wurtzite CdO (P6₃mc), +1.5% biaxial strain in the (10-10) plane | vdW-DF3-opt2 | volume per atom 16.7 Å³/atom; vs experiment: unstrained CdO (Fm-3m): volume = 12.95 Å³/atom (diffraction)
ZnZr₃ (P6̄m2) | PET-OMat-S (machine-learned potential) | volume per atom 21.8 Å³/atom